compound  symmetry  system  method  remark  volume per atom [Å^3/atom]  experiment
PdCd  Pmma, no. 51  -  vdW-DF-C09  doubtful  16.6  PdCd (P4/mmm): volume = 16.64 Å³/atom (diffraction)
CsNa2CuS2  I4/mmm  -  PBEsol  -  27.3  -
mercury sulfide (HgS)  C2, no. 5  -  rVV10  -  25.1  HgS (F-43m): volume = 25.05 Å³/atom (diffraction)
Rb$_{4}$I$_{3}$BrF$_{4}$  Amm2, no. 38  +1.5% [001] uniaxial strain  WC  -  28.1  -
YNiSi  P$\bar{6}$m2, no. 187  -  PBEsol  -  17.3  -
KAlSeTe  I2$_{1}$2$_{1}$2$_{1}$, no. 24  +1.2% [010] uniaxial strain  PBEsol  -  31.9  -
Ba$_{2}$CaSbBr$_{2}$Cl  P4/mmm, no. 123  -  r2SCAN+SOC  -  40.3  -
KBC  P63/mmc  -  LDA  -  10.9  -
rhombohedral molybdenum disulfide  -  at a pressure of 4 GPa  optPBE-vdW  -  17.3  MoS2 (R3m) at ambient pressure: volume = 17.73 Å³/atom (diffraction)
CdHOBr  P6$_{3}$mc, no. 186  -  r2SCAN  -  16.4  -
GaIn$_{4}$As$_{4}$N  Imm2, no. 44  -  r2SCAN  -  24.3  -
Cd2Mg3SSe4  R3m  -  r2SCAN  -  26.6  -
ilmenite cadmium metastannate  -  +1.5% [11$\bar{2}$0] uniaxial strain  r2SCAN+D3(BJ)  -  12.9  -
LaMnFeSi$_{2}$  I$\bar{4}$m2, no. 119  -  HSE03  -  18.7  -
Mo3WN4  P-6m2  -1.6% uniaxial strain along [11-20]  PBEsol  -  9.9  -
Fr$_{2}$MnI$_{2}$Cl$_{4}$  I4/mmm, no. 139  +0.5% equibiaxial strain in (001)  r2SCAN  -  35.0  -
Mg$_{2}$Cd$_{4}$S$_{3}$Se$_{3}$  Cm, no. 8  -  r2SCAN  -  20.8  -
NaLuS2  R-3m  -  PET-OMat-S (machine-learned potential)  -  22.0  volume = 21.69 Å³/atom (300 K, diffraction)
LaZn$_{2}$GaGe  Imm2, no. 44  -  PBEsol  -  19.1  -
ordered KGaS$_{1.5}$Te$_{0.5}$  P3m1, no. 156  at a pressure of 1 GPa  rVV10  -  30.1  -
AlB3As4  R3m  at 16 GPa  LDA  -  13.8  -
coesite (silica)  -  +0.5% equibiaxial strain in (010)  r2SCAN  -  11.5  unstrained SiO2 (C2/c): volume = 11.39 Å³/atom (diffraction)
Y$_{3}$SnAs$_{4}$  Pm$\bar{3}$m, no. 221  -  PET-OMAD-S (machine-learned potential)  -  24.0  -
ZrTiBSe  P$\bar{6}$m2, no. 187  -  r2SCAN  -  16.0  -